crystal & symmetry & case & method & remark & result & experimental value \\
\hline
ordered Mg0.5Zn0.5Ag & Fm-3m & - & HSE06 hybrid DFT & - & calculated band-gap energy 0.00 eV & - \\
Ba2Zn4Al2SiGe & Amm2 & -1.5% uniaxial strain along [001] & HSE06 hybrid DFT & - & cell volume per atom 21.9 Å^3/atom & - \\
Bi2CsF7 & Cmmm & - & MS0 & - & cell volume per atom 19.7 Å^3/atom & - \\
PbMg2S3 & P-3m1 & +1% (0001) biaxial strain & r2SCAN meta-GGA & without LO-TO splitting & ω_max(Γ) 345 cm-1 & - \\
AlRhF6 & R-3 & - & SCAN+rVV10 & - & conduction-band effective mass 4.48 m_0 & - \\
HfZrSe2Te2 & P-3m1 & +0.5% biaxial strain in the (0001) plane & r2SCAN+D3(BJ) & - & a-axis lattice constant 3.864 angstrom; unit cell dimension c 13.04 angstrom; theoretical density 6.722 g cm⁻³; average nearest-neighbor distance ⟨d_NN⟩ 2.789 angstrom; minimum first-shell coordination distance d_min of Hf 2.693 angstrom; first-shell Hf bond distance (max.) 2.693 angstrom & - \\
Sr6ZrSe8 & Fm-3m & - & r2SCAN meta-GGA & - & harmonic mean of the directional hole effective masses 0.612 m_0 & - \\
GaCd2CuSe4 & I-4 & (110) plane strained biaxially by -3.6%, remaining dimensions unchanged & DFT (PBEsol) & - & lowest zone-centre optic mode frequency (negative when imaginary) 30.17 cm-1 & - \\
Cu3AgCl4 & I-42m & -0.8% biaxial strain in the (001) plane & HSEsol & - & calculated minimum direct band gap 2.096 eV; ΔE vs. the undeformed cell 0.214 meV per atom; average in-plane stress (tensile positive) -0.209 GPa & - \\
BiCuAg2O4 & P1 & - & HSE06 hybrid DFT & - & average DOS within approximately ±0.2 eV of the Fermi level 0.192 states/eV per atom & - \\
cadmium gallium telluride (CdGa2Te4) & R-3m & - & DFT-LDA & without LO-TO splitting & ω_max(Γ) 240 cm-1 & CdGa2Te4 (I-4): highest zone-centre phonon = 234 cm⁻¹ (Raman scattering) \\
ZnHgCdTe3 & Imm2 & - & PET-OMAD-S (machine-learned potential) & - & Hill-averaged shear modulus G_H 15.55 GPa; Young's modulus (Voigt–Reuss–Hill average) 41.64 GPa; Voigt-Reuss-Hill Poisson ratio ν_VRH 0.339; longitudinal wave speed c_L in a polycrystal 3.120 km s⁻¹; v_t (polycrystal) 1.542 km s⁻¹; θ_D from the mean sound velocity 162.0 K & - \\
BeLiAs & P63/mmc & - & PET-OMat-S (machine-learned potential) & without LO-TO splitting & ω_max(Γ) 604 cm-1 & - \\
AuRbF6 & R-3m & - & HSE06 hybrid DFT & - & lowest zone-centre optic mode frequency (negative when imaginary) -26.48 cm-1 & - \\
K2TeCl4I2 & I4/m & - & r2SCAN meta-GGA & - & lowest zone-centre optic mode frequency (negative when imaginary) 28.70 cm-1; average electronic part of the relative permittivity 3.618; direction-averaged n(0) 1.902; n_e − n_o 0.288 & - \\
SrZn2GeSi & Fmm2 & - & DFT-LDA & - & calculated band-gap energy 0.00 eV & - \\
Ga2Se2Te & I41md & -0.5% [001] uniaxial strain & HSE06 hybrid DFT & - & calculated minimum direct band gap 2.688 eV; ΔE vs. the undeformed cell 0.089 meV per atom; uniaxial stress (+ tensile, − compressive) -0.193 GPa & - \\
AlTlZnSe3Te & P1 & (001) plane strained biaxially by -1.5%, remaining dimensions unchanged & HSE06 hybrid DFT & without LO-TO splitting & ω_max(Γ) 363 cm-1 & - \\
Hf2PtSe3STe2 & Cm & +2% biaxial strain in the (001) plane & SevenNet-l3i5+D3(BJ) (machine-learned potential) & - & ΔE vs. the undeformed cell 5.140 meV per atom; average in-plane stress (tensile positive) 1.672 GPa & - \\
Cu2InSnSb2 & R3m & - & DFT (PBEsol) & - & calculated band-gap energy 0.00 eV & - \\
Ag3Sb & Pmmn & +1.5% (010) biaxial strain & r2SCAN meta-GGA & without LO-TO splitting & ω_max(Γ) 139 cm-1 & - \\
indium monosulfide (InS) & R-3m & -1% (0001) biaxial strain & HSE06+D3(BJ) & - & calculated band-gap energy 1.84 eV & unstrained InS (Pnnm): band gap = 1.9 eV (single crystal, 300 K, optical measurements) \\
PtRbO6Cl & P312 & -1% [0001] uniaxial strain & DFT (PBEsol) & - & cell volume per atom 14.4 Å^3/atom & - \\
lanthanum vanadate (LaVO4) & I41/a & - & r2SCAN meta-GGA & - & calculated band-gap energy 3.51 eV & LaVO4 (monoclinic monazite, P21/c): band gap = 3.5 eV (powder) \\